First-principles data

Compound & Space group & System & experiment & Functional & Result \\
\hline
1T-PtS$_2$ & No. 164 & - & a = 3.537 Å (CdI2 type) & rev-vdW-DF2 & lattice constant a 3.579 Å; lattice constant c 5.009 Å \\
Zr$_3$TiO$_8$ (zirconium titanium oxide) & No. 42 & substitutional Cl on the O site (ClO) (3-fold site), 1/16 substitution & - & r²SCAN & lattice constant a 7.667 Å; lattice constant b 7.034 Å; lattice constant c 10.98 Å; mean distance from the doped site to its 3 nearest neighbours 2.589 Å; change in volume per atom 7.148 % \\
In$_5$PSb$_4$ & No. 160 & substitutional Si on the Sb site (SiSb) (site 4 of 4), 1/12 substitution & - & r²SCAN & lattice constant a 4.508 Å; lattice constant c 55.67 Å; mean distance from the doped site to its 4 nearest neighbours 2.586 Å; change in volume per atom -1.824 % \\
ZnS (zinc sulfide) & No. 119 & substitutional P on the S site (PS), -1% equibiaxial strain parallel to (001), P doping level 6.25% & - & GGA-PBEsol & lattice constant a 3.751 Å; lattice constant c 5.424 Å; mean distance from the doped site to its 4 nearest neighbours 2.281 Å; change in volume per atom 0.013 % \\
Co-Pt-Al compound CoPtAl$_2$ & No. 123 & substitutional Cu on the Co site (CuCo), 1/8 substitution & - & GGA-PBEsol & lattice constant a 2.972 Å; lattice constant c 5.846 Å; mean distance from the doped site to its 8 nearest neighbours 2.517 Å; change in volume per atom 0.558 % \\
InGaSe$_3$ (indium gallium selenide) & No. 161 & substitutional Ge on the Ga site (GeGa), dopant: Ge, 25% & - & GGA-PBE & lattice constant a 6.821 Å; lattice constant c 18.45 Å; mean distance from the doped site to its 6 nearest neighbours 2.723 Å; change in volume per atom 1.030 % \\
Ru$_2$PAs & No. 31 & - & - & GGA-PBEsol & lattice constant a 3.200 Å; lattice constant b 5.617 Å; lattice constant c 6.241 Å; density 9.121 g/cm³; mean distance to the nearest neighbour 2.405 Å; shortest distance between two atoms 2.377 Å \\
MgZn$_4$O$_5$ (magnesium zinc oxide) & No. 160 & - & - & GGA-PBE & lattice constant a 3.272 Å; lattice constant c 39.96 Å \\
GeSi$_2$N$_4$ & No. 6 & substitutional In on the Ge site (InGe) (site 1 of 2), 1/4 substitution & - & GGA-PBE & lattice constant a 7.913 Å; lattice constant b 3.012 Å; lattice constant c 7.868 Å; mean distance from the doped site to its 4 nearest neighbours 2.036 Å; change in volume per atom 3.541 % \\
2H-WSSe & - & substitutional Sb on the Se site (SbSe), 1/8 substitution & - & PBE+D3(BJ) & lattice constant a 3.218 Å; lattice constant c 12.52 Å; mean distance from the doped site to its 3 nearest neighbours 2.773 Å; change in volume per atom 0.965 % \\
NbWS$_3$Te & No. 156 & substitutional Ga on the Nb site (GaNb), 1/4 substitution & - & PBE+D3(BJ) & lattice constant a 3.249 Å; lattice constant c 12.96 Å; mean distance from the doped site to its 3 nearest neighbours 2.287 Å; change in volume per atom 2.597 % \\
SiO$_2$ & - & (0001) surface slab, ≈9-Å-thick layer & - & GGA-PBE & lattice constant a 5.023 Å; lattice constant b 8.700 Å; mean distance to the nearest neighbour 1.599 Å; height between the outermost atoms 8.434 Å \\
PbGe (lead germanide) & No. 216 & - & - & GGA-PBEsol & lattice constant a 6.309 Å \\
WSiC$_2$ & No. 186 & - & - & GGA-PBE & lattice constant a 3.105 Å; lattice constant c 11.28 Å \\
Ga4AlP2Sb3 & P1 & - & - & GGA-PBE & lattice constant a 4.193 Å; lattice constant b 7.233 Å; lattice constant c 9.372 Å; density 4.690 g/cm³; mean distance to the nearest neighbour 2.508 Å; mean distance from P to its 4 nearest neighbours 2.444 Å \\
In$_2$Al$_2$As$_2$SbP & No. 6 & - & - & GGA-PBE & lattice constant a 6.012 Å; lattice constant b 4.251 Å; lattice constant c 8.510 Å; β of the conventional cell 90.31 ° \\
Co-Ga-Al compound Co$_2$GaAl$_2$ & No. 156 & substitutional Cu on the Al site (CuAl) (6-fold site), 1/12 substitution & - & GGA-PBEsol & lattice constant a 3.975 Å; lattice constant c 4.819 Å; mean distance from the doped site to its 6 nearest neighbours 2.397 Å; change in volume per atom -0.427 % \\
Sc$_7$InN$_8$ (scandium indium nitride) & No. 65 & - & - & GGA-PBE & lattice constant a 6.399 Å; lattice constant b 18.18 Å; lattice constant c 3.210 Å \\
Cd$_2$Be$_3$S$_4$Te & No. 8 & substitutional Cl on the S site (ClS) (site 1 of 4), 1/12 substitution & - & GGA-PBE & lattice constant a 6.556 Å; lattice constant b 3.838 Å; lattice constant c 16.63 Å; mean distance from the doped site to its 4 nearest neighbours 2.660 Å; change in volume per atom 2.421 % \\
Ga$_2$TeSe & No. 187 & substitutional Sb on the Te site (SbTe), 1/8 substitution & - & PBE+D3(BJ) & lattice constant a 3.936 Å; lattice constant c 16.26 Å; mean distance from the doped site to its 3 nearest neighbours 2.617 Å; change in volume per atom -1.037 % \\
TiTaSi$_2$ (titanium tantalum silicide) & No. 187 & substitutional Zr on the Ti site (ZrTi), dopant: Zr, 11.1% & - & GGA-PBEsol & lattice constant a 2.925 Å; lattice constant c 8.291 Å; mean distance from the doped site to its 12 nearest neighbours 2.836 Å; change in volume per atom 1.256 % \\
Sr$_3$CuFe$_2$O$_6$ (strontium copper iron oxide) & No. 123 & - & - & GGA-PBEsol & lattice constant a 3.855 Å; lattice constant c 10.36 Å \\
GaS (gallium sulfide) & No. 166 & - & a = 3.605, c = 23.45 Å (3-layer polytype, powder X-ray diffraction); GaS (P63/mmc): density = 3.86 g/cm³ (298 K) & PBE+D3(BJ) & lattice constant a 3.616 Å; lattice constant c 23.08 Å; density 3.880 g/cm³; mean distance to the nearest neighbour 2.358 Å; mean spacing of the layers 7.692 Å \\
Co-Ti compound CoTi & No. 221 & - & a = 2.991 Å & GGA-PBEsol & lattice constant a 2.935 Å; density 7.018 g/cm³; mean distance to the nearest neighbour 2.541 Å; mean distance from Co to its 8 nearest neighbours 2.541 Å \\